Crystal; Space group; System; Method; Volume [Å³/atom]; expt.
LaYO3; P3m1, no. 156; P = 1.5 GPa; PBE; 15.2; -
face-centered tetragonal In; -; P = 0.5 GPa; r2SCAN; 26.0; In (I4/mmm) at ambient pressure: volume 25.49 Å³/atom (diffraction)
HfZrCSi; P4/mmm, no. 123; -; PBEsol; 15.6; -
ordered Sn0.25Si0.75; R3m, no. 160; -; GFN1-xTB (tight binding); 24.1; -
CsAu; Pm-3m; -1% biaxial strain in the (001) plane; PBEsol; 35.3; unstrained CsAu (Pm-3m): volume 38.71 Å³/atom (diffraction)
K2PtBr4; P4/mmm, no. 123; ε_biax = -1% in the (001) plane; PBEsol; 32.7; -
ZnCu; Pmma; -; r2SCAN; 12.5; ZnCu (Pm-3m): volume 12.77 Å³/atom (diffraction)
TiAu2In; Fm-3m, no. 225; -; LDA; 17.1; volume 17.38 Å³/atom (diffraction)
ordered In0.5Al0.5P; P-4m2, no. 115; ε_biax = +1.6% in the (100) plane; PET-OMat-S (machine-learned potential); 24.0; -
ZrWN; P3m1, no. 156; -; PBE; 14.1; -
WC-type NbN; P-6m2; -1% biaxial strain in the (11-20) plane; PBEsol; 10.5; unstrained NbN (P-6m2): volume 10.44 Å³/atom (diffraction)
AlBP2; P3m1, no. 156; ε_[1-100] = +1.5%, uniaxial; PBEsol; 15.9; -
zincblende BAs; -; -; PBEsol; 13.6; volume 13.63 Å³/atom (diffraction)
hcp Cd; P63/mmc, no. 194; ε_biax = +0.75% in the (10-10) plane; PBEsol; 21.1; unstrained Cd (P63/mmc): volume 21.59 Å³/atom (diffraction)
Sr2NI; R-3m, no. 166; -; LDA; 25.2; volume 26.69 Å³/atom (150 K, diffraction)
ordered Ga0.5Al0.5P; P-4m2, no. 115; -; GFN1-xTB (tight binding); 21.9; -
ordered ZnTe0.5Se0.5; P-4m2, no. 115; -; r²SCAN+rVV10; 25.3; -
B2 MgY; Pm-3m, no. 221; ε_[110] = +1.6%, uniaxial; r2SCAN; 28.0; unstrained MgY (Pm-3m): volume 27.20 Å³/atom (diffraction)
cubic ZnS; -; ε_biax = +1.5% in the (001) plane; PBEsol; 19.5; unstrained ZnS (F-43m): volume 19.78 Å³/atom (diffraction)
ZnCdSe2; P-4m2; -; PET-OMAD-S (machine-learned potential); 25.1; -
rock-salt MgS; Fm-3m; -; PBEsol; 17.4; volume 17.61 Å³/atom (diffraction)
Pd; -; ε_[001] = -1.2%, uniaxial; LDA; 14.0; unstrained Pd (Fm-3m): volume 14.75 Å³/atom (diffraction)
ZrRuNb2N4; P-6m2; -; r2SCAN; 10.8; -
body-centered cubic Na; -; -; r2SCAN; 37.7; volume 37.98 Å³/atom (78 K, diffraction)
L12 ScAl3; Pm-3m; -; LDA; 16.4; -
ScYAl2N4; P4mm, no. 99; -; MACE-MPA-0+D3(BJ) (machine-learned potential); 11.0; -
zincblende ZnO; -; -; PET-OMat-S (machine-learned potential); 12.4; ZnO (P63mc): volume 11.90 Å³/atom (298 K, diffraction)
Ruddlesden-Popper Sr2TiO4; -; ε_[001] = -0.5%, uniaxial; PET-MAD-S 1.6 (machine-learned potential); 13.6; unstrained Sr2TiO4 (I4/mmm): volume 13.58 Å³/atom (diffraction)
YSc3Sb4; Pm-3m; -; PBEsol; 25.6; -
LiBC; P63/mmc, no. 194; P = 6 GPa; PET-MAD-S 1.6 (machine-learned potential); 7.2; -
cristobalite-type BPO4; -; P = 3 GPa; PBE+D3(BJ); 10.0; BPO4 (I-4) at ambient pressure: volume 10.38 Å³/atom (diffraction)
body-centered cubic K; -; ε_biax = -1.6% in the (110) plane; PBEsol; 69.7; unstrained K (Im-3m): volume 75.62 Å³/atom (diffraction)